## MgIr2O6 (space group P42/mnm), (001) surface plane, 9.3 Å slab
DFT (LDA) results
WF: 6.01 eV

## BaZrO3 (space group I4/mcm)
HSE03 results
calculated maximum gap around the Fermi energy: 4.460 eV
calculated E_LUMO − E_HOMO: 4.460 eV
experiment: BaZrO3 (perovskite, Pm-3m): band gap = 5.0 eV (powder, optical spectroscopy)

## NaCd4As3 (space group R-3m), substitutional magnesium on the cadmium site (3-fold site), site fraction 1/16
hybrid DFT (HSE06) results
remark: doubtful: it includes the strain energy of another functional's geometry
substitution energy E_sub: -0.97 eV

## V2MoB4 (space group Immm), substitutional carbon on the boron site (9-fold site), site fraction 1/20
SG4 results
density of states within about 0.4 eV of the Fermi energy: 0.428 states/eV per atom

## HfZrCS (space group P-3m1), Br substituting for S, 1 in 8
r²SCAN+SOC results
remark: doubtful: it includes the strain energy of another functional's geometry
substitution energy E_sub: 2.39 eV

## YBiO2I2, sheet
hybrid DFT (HSE06) results
remark: doubtful
electron affinity (EA): 4.17 eV

## ordered In0.125Al0.875N (space group Cm), neutral aluminum vacancy (site 3 of 5), simulation box of 32 atoms
r²SCAN+rVV10 results
net spin magnetisation per cell: 3 μ_B
largest atomic spin magnetic moment: 0.614 μ_B

## Fe2Pt2Pd5 (space group C2/m)
MACE-MPA-0 (machine-learned potential) results
G_VRH: 65.20 GPa
VRH-averaged elastic modulus E: 174.7 GPa
Hill-averaged Poisson ratio: 0.340
aggregate compressional wave velocity VP: 4.574 km s⁻¹
shear sound speed (polycrystalline): 2.254 km s⁻¹
Debye temperature from elastic wave velocities: 306.4 K

## ordered Mg0.5Zn0.5Zr2 (space group P4/mmm), (110) surface plane, 4.4 Å slab
DFT (PBEsol) results
mean NN distance: 2.873 Å
geometric slab thickness excluding atomic radii: 2.079 Å
minimum distance between any two atoms: 2.785 Å

## ordered Cd0.2Zn0.8S0.6Te0.4 (space group Imm2), (100) surface plane, 8.1 Å slab
HISS+SOC results
electron affinity (EA): 3.34 eV

## Sr2NiH5 (space group I4mm), neutral strontium self-interstitial, simulation box of 32 atoms
DFT (PBEsol) results
density of states within about 0.4 eV of the Fermi energy: 0.221 states/eV per atom
degree of spin polarisation around EF: -4.85 %
largest atomic spin magnetic moment: 0.286 μ_B

## Sc6TeO12 (space group R-3), (10-11) surface plane, 11.8 Å slab
TM results
ionization potential (IP): 6.17 eV

## Zr2Ru3PdSi3 (space group Amm2)
DFT (PBEsol) results
frequency of the lowest Γ-point optical mode (negative values denote imaginary frequencies): 98.79 cm⁻¹

## HfSn2PtSe8 (space group Cm)
DFT (LDA) results
remark: doubtful: it includes the strain energy of another functional's geometry
formation enthalpy: -0.57 eV/atom

## LiGe2As3 (space group Imm2)
r²SCAN+D3(BJ) results
density of states within about 0.4 eV of the Fermi energy: 0.070 states/eV per atom

## InMnF3 (space group C2/m), (100) surface plane, 21.6 Å slab
DFT (r2SCAN) results
remark: not the ground state
surface energy per unit area: 0.24 J/m²

## LaY3As4 (space group Cmmm), neutral yttrium vacancy (site 1 of 2), simulation box of 48 atoms
DFT (r2SCAN) results
average outward breathing displacement of the defect's nearest neighbours: 0.035 Å
max. displacement of host atoms: 0.070 Å

## Y6RuO12 (space group R-3), neutral oxygen vacancy (next to 1 Ru), simulation box of 38 atoms
DFT (r2SCAN) results
density of states within about 0.4 eV of the Fermi energy: 0.003 states/eV per atom
net spin magnetisation per cell: 6 μ_B
largest atomic spin magnetic moment: 1.854 μ_B

## K4InCl5 (space group I4/m)
PET-OMAD-S (machine-learned potential) results
formation enthalpy: -1.74 eV/atom

## Ba5Zn6 (space group P-6m2)
hybrid DFT (HSE06) results
density of states within about 0.4 eV of the Fermi energy: 0.705 states/eV per atom

## Hf4O (space group Fdd2)
MACE-MPA-0 (machine-learned potential) results
bulk modulus: 155 GPa

## La3BiO3 (space group C2/m), Hf substituting for La (site 1 of 3), 1 in 18
DFT (PBEsol) results
net spin magnetisation per cell: 1 μ_B
largest atomic spin magnetic moment: 0.038 μ_B

## WRh2Cu, (100)-oriented film, approximately 8 Å in thickness, {110}-oriented in the parent tetragonal frame, nickel in place of the outermost copper
BEEF-vdW results
density of states within about 0.2 eV of the Fermi energy: 1.120 states/eV per atom

## Al5AsTe3Se (space group Imm2)
DFT (PBEsol) results
remark: doubtful: the cell and its end members may not have kept one structure
enthalpy of mixing ΔH_mix from the Immm end members Al5AsSe4 and Al5AsTe4: 13.22 meV atom⁻¹